{"formula": "N", "sg": "#4", "case": "at 2 GPa", "xc": "rev-vdW-DF2", "theoretical direct gap Eg,dir [eV]": 6.739, "experiment": "N2 (Pa-3): optical gap = 8.5 eV (film, 6 K, VUV absorption)"}
{"formula": "VBPO", "sg": "#129", "xc": "PBEsol", "ΔEf [eV atom⁻¹]": -0.49}
{"formula": "GeSb4S7", "sg": "#164", "case": "-0.75% biaxial strain in the (0001) plane", "xc": "r2SCAN0", "theoretical direct gap Eg,dir [eV]": 1.504}
{"formula": "Pd7Cd", "sg": "#225", "xc": "PET-OMat-S (machine-learned potential)", "average volume per atom [Å^3/atom]": 15.8}
{"formula": "TaNbInB", "sg": "#164", "xc": "r2SCAN", "lowest optical-branch frequency at the BZ center (negative for an imaginary mode) [cm-1]": 63.28}
{"formula": "Zr3In2Ga", "sg": "#123", "xc": "PBEsol", "ΔEf [eV atom⁻¹]": -0.46}
{"formula": "Mg2AsBiO6", "sg": "#146", "xc": "MS0", "ΔEf [eV atom⁻¹]": -1.93}
{"formula": "SrCr2O5", "sg": "#11", "xc": "r2SCAN", "average volume per atom [Å^3/atom]": 12.8}
{"formula": "Nb7Sn", "sg": "I4/mmm", "xc": "MS1", "density of states N(E) averaged over approximately EF ± 0.2 eV [states/eV per atom]": 1.144}
{"formula": "Yb2O2S", "sg": "#164", "case": "at 3 GPa", "xc": "PET-OMat-S (machine-learned potential)", "stiffness matrix element C44 [GPa]": 87.24, "Hill-averaged Poisson ratio": 0.284, "longitudinal wave velocity of the polycrystalline aggregate [km s⁻¹]": 5.097, "transverse sound velocity vt of the polycrystalline aggregate [km s⁻¹]": 2.797, "θD from elastic constants [K]": 374.1}
{"formula": "In2Al2NAs3", "sg": "#115", "xc": "SevenNet-l3i5 (machine-learned potential)", "ΔEf [eV atom⁻¹]": -0.21}
{"formula": "Co4N", "sg": "#221", "case": "+2% uniaxial strain along [001], other dimensions held", "xc": "PBEsol+DMFT", "long-time d-shell moment in the paramagnet (maximum over sites) [Bohr magnetons]": 1.722, "largest instantaneous d-shell moment m_inst [Bohr magnetons]": 1.916}
{"formula": "KInSe2", "sg": "#166", "xc": "r2SCAN", "average volume per atom [Å^3/atom]": 27.4, "experiment": "KInSe2 (C2/c): volume = 31.17 Å³/atom (diffraction)"}
{"formula": "CrMnSb2O8", "sg": "Cmmm", "case": "+0.75% shear strain between [010] and [100]", "xc": "HSE06", "theoretical band-gap energy [eV]": 1.98}
{"formula": "Hf2Nb3CrN6", "sg": "P3m1", "xc": "OFR2", "remark": "doubtful: it includes the strain energy of another functional's geometry", "ΔEf [eV atom⁻¹]": -1.37}
{"formula": "AgHg2InSe2S2", "sg": "#1", "xc": "MS1", "remark": "doubtful: it includes the strain energy of another functional's geometry", "ΔEf [eV atom⁻¹]": -0.29}